crystal, symmetry, case, measured, functional, remark, result
Hf₈ON₂, C2/m, -, -, "r2SCAN, from the optical spectrum", -, Drude plasma frequency 2.52 eV
Ho₃Tl₄, R3̄, -, -, r²SCAN, -, superconducting gap variation over the Fermi surface (r2SCAN) 22 %; clean-limit coherence length (r2SCAN) 94 nm; London magnetic penetration depth of the defect-free crystal from r2SCAN 87 nm; product λ⟨ω²⟩ of EPC constant and mean square phonon frequency 49.2 meV²; α²F-weighted log-average phonon energy from r2SCAN 5.6 meV
ZnPtF₆, R3̄, -, "density = 6.31 g/cm³ (LiSbF6 type, powder)", r²SCAN, -, density 6.32 g cm⁻³; E_hull (compound itself excluded from the hull) -85 meV per atom; cohesive energy 3.51 eV/atom
CaGeO₃ wollastonite, P1̄, (101̄) slab, -, r²SCAN, -, surface energy 0.76 J m⁻²
SmMnSi, P4/nmm, -, -, r²SCAN, -, shear modulus μ 59 GPa; modulus of elasticity in tension 143 GPa
TmFe2Si2, I4/mmm, -, -, r²SCAN, -, shear modulus μ 71 GPa; modulus of elasticity in tension 181 GPa
ScZr₄N₅, I4/m, -, -, r²SCAN, -, magnetic moment 0.00 μB/atom
Al₅C₃N, P6₃/mmc, -, "Al5C3N (alloy, P63/mmc): band gap = 2.2 eV", DD-RSH-CAM, -, computed bandgap 2.57 eV
In₃Te₂, R3̄m, -, -, r²SCAN, -, bulk elastic modulus 24 GPa
BiRhS, P2₁3, "temperature: 300, mass of: Bi, mass: 103.0", -, "Boltzmann equation in r2SCAN+rVV10, with Bi's mass set to 103", -, "r2SCAN Boltzmann-transport lattice thermal conductivity κ_lat at 300 K, averaged over x, y and z, with the mass of one element artificially changed 17.09 W m-1 K-1; largest principal value of the r2SCAN BTE lattice thermal conductivity tensor at 300 K with the mass of one element artificially altered 17.09 W m-1 K-1; lowest directional κ_L at 300 K (r2SCAN, phonon BTE, mass of one element altered) 17.09 W m-1 K-1; lattice thermal conductivity anisotropy κ_max/κ_min at 300 K with one element's mass changed (BTE, r2SCAN) 1.00; isotopically pure average lattice thermal conductivity at 300 K (r2SCAN, BTE, one element's mass changed) 17.12 W m-1 K-1; average frequency-normalised phonon broadening at 300 K from Boltzmann transport in r2SCAN with a modified mass for one element 0.37 %"
ordered InAs₀.₂₅P₀.₇₅, Amm2, -, -, DD-RSH-CAM with spin-orbit coupling, -, computed bandgap 1.01 eV
ScMoO₄, P1̄, -, -, "an independent-particle absorption spectrum (r2SCAN, shifted to HSE06's gap)", -, computed absorption onset offset E_onset − E_g 0.01 eV; Δn(589 nm) 1.017; optical constant n at 589 nm 2.99
Li₂Er₂B₂SeO₁₀, P2₁/c, (001) slab, -, r²SCAN, -, surface energy 1.04 J m⁻²
TmTl₇, Fm3̄m, -, -, r²SCAN, -, shear modulus μ 11 GPa; modulus of elasticity in tension 31 GPa
MgCd₂Se₃, Imm2, -, -, r²SCAN, -, density 4.83 g cm⁻³; E_hull (compound itself excluded from the hull) 3 meV per atom; cohesive energy 2.91 eV/atom
Ni3(AsO4)2, Cmce, -, -, Boltzmann equation in r2SCAN+U+rVV10, without scattering by spins, smallest principal value of the lattice thermal conductivity tensor at 300 K from the Boltzmann transport equation with r²SCAN+U 14.42 W m-1 K-1; ratio of maximum to minimum directional lattice thermal conductivity at 300 K from the Boltzmann transport equation with r2SCAN+U 1.27; average κ_L at 300 K (r2SCAN+U+vdW) 16.46 W m-1 K-1